Ge2Ni2Yb (space group I4/mmm, no. 139)
functional: r²SCAN
remark: 4f levels left out
theoretical band-gap energy: 0.00 eV
measured: band gap 0 eV (a metal, no gap)

LiNbIrAl (space group P-42m)
functional: TASK
theoretical band-gap energy: 0.00 eV

Ba4O11Zr4 (space group Amm2, no. 38)
functional: HSE06
remark: doubtful
theoretical band-gap energy: 0.77 eV

gamma-selenium dioxide, +5.4% [001]/[100] shear strain
functional: rev-vdW-DF2
theoretical band-gap energy: 3.39 eV

Mo6C5 (space group C2/m)
functional: HSE06
theoretical band-gap energy: 0.00 eV

Al2MnV (space group P4/mmm, no. 123), biaxial ε∥ = +3%, (001) plane
functional: LDA
theoretical band-gap energy: 0.00 eV

BrKO3 (space group P21/m, no. 11), in the KO3Cl lattice
functional: LDA
theoretical band-gap energy: 4.02 eV

AgCdInSe3 (space group Cc)
functional: HSE06
theoretical band-gap energy: 0.91 eV

AgCrI6Rb2 (space group P-3m1, no. 164)
functional: r2SCAN0
theoretical band-gap energy: 2.47 eV

C18H10I2N2 (space group P21/c, no. 14)
functional: LDA
theoretical band-gap energy: 2.00 eV

Y2O2Te (yttrium oxytelluride) (space group I4/mmm, no. 139), in the U2O2Te lattice
functional: PBEsol
theoretical band-gap energy: 1.05 eV

α-KrF2 (space group I4/mmm)
functional: HSE06+D3
theoretical band-gap energy: 5.42 eV

Be2S3Te2Zn3 (space group R3m, no. 160)
functional: DD-r2SCANH
theoretical band-gap energy: 1.95 eV

MoNbS8Zr2 (space group Imm2, no. 44)
functional: optPBE-vdW
theoretical band-gap energy: 0.00 eV

Sb2Sc3Te (space group P63/mmc, no. 194), under uniaxial strain of +2% in the [1-100] direction
functional: HSE06
theoretical band-gap energy: 0.00 eV

CO2 (carbon dioxide) (space group Pbcn, no. 60), under biaxial strain of -2.25% in the (100) plane, other dimensions fixed
functional: HSE06+D3
theoretical band-gap energy: 8.38 eV

Fe2InTi (space group P4/mmm, no. 123), parallel spin alignment
functional: HSE06
theoretical band-gap energy: 0.00 eV

Bi2Zn3 (space group P-3m1, no. 164)
functional: WC
theoretical band-gap energy: 0.00 eV

CrF6Fr (space group R-3m, no. 166), FM state
functional: vdW-DF2
theoretical band-gap energy: 0.00 eV

S2Se2TaTi (space group C2/m, no. 12)
functional: HSE06+D3(BJ)
theoretical band-gap energy: 0.00 eV

tetragonal SrSnO3 (space group I4/mcm), +3% biaxial strain in the (001) plane
functional: HSE06
theoretical band-gap energy: 2.95 eV
measured: unstrained SrSnO3 (Pnma): band gap 3.9 eV (powder, 295 K, UV-Vis-NIR reflectance)

Nb4Rh5V (space group P4/mmm, no. 123)
functional: GAM
theoretical band-gap energy: 0.00 eV

Cd2SSe2Sn (space group P-3m1, no. 164)
functional: HSE06
remark: doubtful
theoretical band-gap energy: 0.21 eV

CaFe5 (space group P6/mmm, no. 191)
functional: SCAN
theoretical band-gap energy: 0.00 eV